Calculated properties

crystal  symmetry  case  method  remark  result  observed
ReRu3  P63/mmc, hexagonal  -  PBEsol  -  polycrystalline shear modulus in the Voigt-Reuss-Hill approximation 223.6 GPa; Young's modulus (Voigt–Reuss–Hill average) 556.8 GPa; C11 647.1 GPa; C12 221.8 GPa; C13 199.2 GPa; C33 743.1 GPa  -
PbCd2SeTe2  P3m1, trigonal  -  HSE06  -  calculated Eg 1.1 eV  -
AsCl3  R-3, rhombohedral  -  HSE06+D3  without LO-TO splitting  maximum zone-center phonon frequency (no LO-TO splitting) 412 cm^-1  -
Ni5CuIn4  P4/mmm, tetragonal  -  MACE-MPA-0 (machine-learned potential)  -  atomic volume 15 Å³/atom  -
Sr2Fe4GeP3  Amm2, orthorhombic  [100]–[010] shear strain: +1.5%  PET-OMat-S (machine-learned potential)  -  strain energy 0.853 meV/atom; τ_shear 1.118 GPa  -
CdSnSSe  Pmm2, orthorhombic  -  r²SCAN+rVV10  -  a 3.978 Å; lattice constant b 4.056 Å; unit-cell parameter c 11.91 Å; ρ 5.914 g/cm^3; mean nearest-neighbour distance 2.690 Å; shortest S–neighbor distance in the first coordination shell 2.545 Å  -
NbRuCoAl  Pmmm, orthorhombic  -  PBEsol+SOC  -  net magnetization 0.2 Bohr magnetons per atom  -
rock-salt GaTe  Fm-3m  -  PET-OMat-S (machine-learned potential)  -  atomic volume 26 Å³/atom  GaTe (C2/m): volume 29.94 Å³/atom (diffraction)
Cd4MnPd5  P4/mmm, tetragonal  opposite spins on successive (110) layers  HSE06  -  atomic volume 17 Å³/atom  -
Co6LiZnGa4  I4/mmm  -  HSE06  -  atomic volume 11 Å³/atom  -
SmAlH6  R-3m, rhombohedral  -  PBEsol+SOC  -  DOS within ~0.2 eV of EF 0.650 states/eV per atom; maximum site-projected spin moment 5.074 μ_B; maximum absolute local orbital moment 1.564 μ_B  -
SrGaB2O6  R-3  -  PBEsol  -  atomic volume 11 Å³/atom  -